DFT results

1. Rb2SnH6 [P-3m1]: MACE-MPA-0 (machine-learned potential) min. optical phonon freq. at Γ (imag. as negative) 61.48 cm⁻¹
2. Pt3Se4Te2 [P3m1]: HSE06+D3(BJ) cell volume per atom 20.2 Å^3/atom
3. wolframite-type NiMoO4 [P2/c], -1% biaxial strain in the (001) plane: HSE06 (remark: not the ground state) computed bandgap energy 3.00 eV [expt.: unstrained NiMoO4 (P2/c): band gap = 1.7 eV (polycrystal, 295 K, optical reflectance edge)]
4. In3Al3NP5 [P3m1], external pressure of 4.5 GPa: HISS cell volume per atom 20.0 Å^3/atom
5. Cs2K2ZnBiP [R3m]: HSE06 formation energy per atom -0.40 eV/atom
6. LiCa2AgBr6 [R3], +4.5% uniaxial strain along [1-100]: PBEsol+D3 cell volume per atom 27.0 Å^3/atom
7. K2CdSiS4 [I-42m]: BEEF-vdW elastic-constant Debye temperature TD 238.3 K
8. ZrCo2As2 [I4/mmm]: r²SCAN (remark: without LO-TO splitting) highest Γ-point phonon frequency 322 cm⁻¹
9. B2AsP [Cm]: PBEsol GH 145.0 GPa, Young's modulus E in the Hill approximation 331.6 GPa, maximum zone-centre vibrational frequency of the computational cell 768.1 cm⁻¹, ΔH_mix relative to BP (P63mc) and BAs (P63mc) 15.50 meV per atom, Poisson's ratio (Voigt–Reuss–Hill average) 0.144, empirically estimated Vickers hardness 21.89 GPa
10. NiSiO3 [R-3]: PBEsol+DMFT computed bandgap energy 5.88 eV
11. NaLuS2 [R-3m]: PET-MAD-S 1.6 (machine-learned potential) cell volume per atom 21.5 Å^3/atom [expt.: volume = 21.69 Å³/atom (300 K, diffraction)]
12. Ca2WO5 [C2/m], at the lattice parameters of Sr2WO5: SOGGA computed bandgap energy 2.15 eV
13. ScAgCd2 [Fm-3m]: LDA formation energy per atom -0.28 eV/atom
14. H5NI2 [Imm2]: vdW-DF3-opt1 (remark: without LO-TO splitting) highest Γ-point phonon frequency 3125 cm⁻¹
15. SrCa2As2 [P-3m1], (0001)-plane biaxial strain: +2.4%: r²SCAN εs 13.8
16. ScNb5 [Cmmm]: PET-MAD-S 1.6 (machine-learned potential) formation energy per atom 0.07 eV/atom
17. Ti6HfNb2In3 [Cmmm], +2.4% biaxial (001) strain at constant perpendicular cell length: PET-OMat-S (machine-learned potential) strain-induced change in total energy 14.18 meV per atom, mean in-plane normal stress in the tension-positive convention 4.765 GPa
18. MgHg2SSe2 [P3m1]: PBEsol formation energy per atom -0.46 eV/atom
19. TaZr2W2Mo [Amm2]: GAM density of states within about 0.2 eV of the Fermi energy 1.075 states/eV per atom
20. MgCdGe2As4 [I-4], +2% uniaxial strain along [100]: HSE06 cell volume per atom 25.2 Å^3/atom
21. CsKS [P42/mmc]: r²SCAN CBM effective mass 0.38 m₀
22. CeSnO4 [P4/mmm], -3% biaxial strain in the (001) plane: SevenNet-l3i5 (machine-learned potential) min. optical phonon freq. at Γ (imag. as negative) -200.8 cm⁻¹
23. GaNbO4 [F-43m], +0.75% uniaxial strain along [110]: r²SCAN cell volume per atom 25.0 Å^3/atom [expt.: unstrained GaNbO4 (C2): volume = 12.59 Å³/atom (diffraction)]
24. Cu2CdPbTe4 [I-42m]: MACE-MPA-0 (machine-learned potential) bulk modulus B0 36 GPa
25. YScIn2N4 [C2/m], (001)-plane biaxial strain: -1.2%: r2SCAN+rVV10 strain-induced change in total energy 4.199 meV per atom, mean in-plane normal stress in the tension-positive convention -4.499 GPa
26. CaMgBiBr [R-3m]: LAK (remark: doubtful: it includes the strain energy of another functional's geometry) formation energy per atom -1.17 eV/atom
27. Hg3ZnS2Te2 [Pmm2]: r²SCAN (remark: doubtful) cell volume per atom 28.7 Å^3/atom
28. Ga2AlP2As [Cm], uniaxially strained by +1.6% along [100]: PBEsol cell volume per atom 21.2 Å^3/atom
29. ZnTlAlSeTe3 [P1]: vdW-DF2 formation energy per atom -0.44 eV/atom
30. Hf3ZrO [Pm-3m]: PBEsol bulk modulus B0 146 GPa
31. Rb2PdF3Br [Amm2]: OFR2 cell volume per atom 21.9 Å^3/atom
32. Y3CuAl3Sn2 [P-62m]: HSE06 formation energy per atom -0.65 eV/atom